DFT results

[PET-OMAD-S (machine-learned potential)] antiperovskite Sr3PbO (Pm-3m), +2% isotropic strain within the (110) plane: frequency of the lowest Γ-point optical mode (negative values denote imaginary frequencies) = 60.65 cm-1
[r2SCAN] rhombohedral InGa4Al2P7 (R3m): a-axis lattice constant = 3.904 Å, c lattice constant = 67.12 Å, theoretical density = 3.737 g/cm3, mean nearest-neighbor separation = 2.373 Å
[PBEsol] tetragonal MgSc2Pd3 (P4/mmm), pressurized to 5 GPa (remark: without LO-TO splitting): highest phonon wavenumber at q = 0 (without LO–TO splitting) = 307 cm-1
[LDA] tetragonal TiZn2Si (P4/mmm), +2% isotropic strain within the (001) plane (remark: without LO-TO splitting): highest phonon wavenumber at q = 0 (without LO–TO splitting) = 320 cm-1
[MS-PBEl] AlAsO4 (I-4), +2% biaxial strain in the (001) plane: mean atomic volume = 17 Å³ per atom; vs experimental value: unstrained AlAsO4 (P3121): volume = 13.61 Å³/atom (173 K, diffraction)
[PBEsol+D3(BJ)-ATM] hexagonal CaCdAsH (P63mc): formation energy from the elements = -0.6 eV atom⁻¹
[PBE0] tetragonal Fr2PI5 (I4mm): second-order elastic constant C44 = 4.99 GPa, maximum zone-centre vibrational frequency of the computational cell = 338.0 cm-1, VRH Poisson's ratio = 0.265, v_L (polycrystal) = 1.631 km/s, aggregate shear-wave velocity V_S = 0.923 km/s, Debye characteristic temperature from elastic data = 82.37 K
[LDA] monoclinic ZrTiTe4 (P2/m), +1.8% shear, axes [010] and [100]: E(ε) − E(0) = 0.597 meV per atom, shearing stress (τ) = 0.387 GPa
[PBEsol] tetragonal SrMo2Si2C (P4/mmm): mean atomic volume = 16 Å³ per atom
[MACE-MPA-0+D3(BJ) (machine-learned potential)] monoclinic Cu2MgIn2Se5 (Cm): formation energy from the elements = -0.6 eV atom⁻¹
[r2SCAN] monoclinic Nb5Ga (P2/m): mean atomic volume = 17 Å³ per atom
[BEEF-vdW] monoclinic Ta6C5 (C2/m), +2% equibiaxial strain in (001), other strain components zero: DOS near E_F (about ±0.4 eV) = 0.341 states/eV per atom, E(ε) − E(0) = 18.02 meV per atom, average of the two in-plane principal stresses (tension taken as positive) = 11.44 GPa
[PBEsol] orthorhombic PdB (Cmcm): frequency of the lowest Γ-point optical mode (negative values denote imaginary frequencies) = 167.3 cm-1
[r2SCAN] monoclinic Mn6Bi3Se2S (C2/m) (remark: not the ground state): theoretical density = 7.264 g/cm3, mean nearest-neighbor separation = 2.711 Å, a-axis lattice constant = 6.687 Å, b-axis length = 11.58 Å, c lattice constant = 7.126 Å, interaxial angle β in the conventional cell = 108.2 °
[PBEsol] tetragonal Cd2SeTe (I-42d) (remark: without LO-TO splitting): highest phonon wavenumber at q = 0 (without LO–TO splitting) = 183 cm-1
[MACE-MPA-0 (machine-learned potential)] hexagonal Ba2Zn2SnAs (P-6m2): VRH shear modulus G = 20.35 GPa, Hill-averaged Young's modulus = 51.33 GPa, second-order elastic constant C11 = 71.70 GPa, second-order elastic constant C12 = 27.90 GPa, second-order elastic constant C13 = 23.27 GPa, second-order elastic constant C33 = 42.59 GPa
[r2SCAN+SOC] cubic ScHfMo4 (F-43m): DOS near E_F (about ±0.2 eV) = 0.714 states/eV per atom
[PBEsol] trigonal LiSrCuF6 (P312) (remark: without LO-TO splitting): highest phonon wavenumber at q = 0 (without LO–TO splitting) = 496 cm-1
[SevenNet-l3i5 (machine-learned potential)] tetragonal MoPt2Ag (P4/mmm): VRH shear modulus G = 50.71 GPa, Hill-averaged Young's modulus = 139.0 GPa, second-order elastic constant C11 = 302.6 GPa, second-order elastic constant C12 = 96.95 GPa, second-order elastic constant C13 = 137.4 GPa, second-order elastic constant C33 = 259.5 GPa
[r2SCAN] Pt2CuAl (Pmmm): electrical resistivity at 300 K = 4 μΩ-cm
[r2SCAN] tetragonal MnHg3Se4 (P-42m): a-axis lattice constant = 6.099 Å, c lattice constant = 6.096 Å, theoretical density = 7.123 g/cm3, mean nearest-neighbor separation = 2.589 Å
[LDA] rhombohedral RuCo2Ni2 (R-3m): DOS near E_F (about ±0.2 eV) = 1.330 states/eV per atom, near-E_F spin polarization = -35.98 %, maximum local spin moment = 1.589 μB
[r2SCAN] SrNiSn2Si (I4mm): frequency of the lowest Γ-point optical mode (negative values denote imaginary frequencies) = 98.32 cm-1
[HSE06] rhombohedral CdInAsS (R3m): computed min. direct gap = 0.899 eV, m_h* (harmonic average over directions) = 0.152 m₀
[PBEsol] cubic LiYPtSn (F-43m): frequency of the lowest Γ-point optical mode (negative values denote imaginary frequencies) = 119.6 cm-1, mean clamped-ion dielectric constant = 19.13, static refractive index n(0) averaged over directions = 4.373, birefringence Δn (n_e − n_o) = 0.000
[PBEsol] orthorhombic Ba2CaO3 (Immm): frequency of the lowest Γ-point optical mode (negative values denote imaginary frequencies) = -101.0 cm-1
[r2SCAN] InAl3P3As (Pm): frequency of the lowest Γ-point optical mode (negative values denote imaginary frequencies) = 66.32 cm-1
[r2SCAN] orthorhombic Cu2ZnSiSe2Te2 (Fmm2): longest center-to-vertex distance in the Cu coordination polyhedron = 2.546 Å
[HSE06] monoclinic Ca3Sn2PbTe6 (C2/m): computed bandgap energy = 0.7 eV
[optPBE-vdW] trigonal MgZn2S3 (P3m1), -0.5% isotropic strain within the (0001) plane: E(ε) − E(0) = 0.548 meV per atom, average of the two in-plane principal stresses (tension taken as positive) = -0.641 GPa
[PBEsol] orthorhombic Al2AsSbO8 (Cmmm): mean atomic volume = 10 Å³ per atom
[OFR2] monoclinic TaWAl2 (Pm): DOS near E_F (about ±0.2 eV) = 0.387 states/eV per atom, mean Fermi velocity ⟨v_F⟩ = 5.328 10⁵ m/s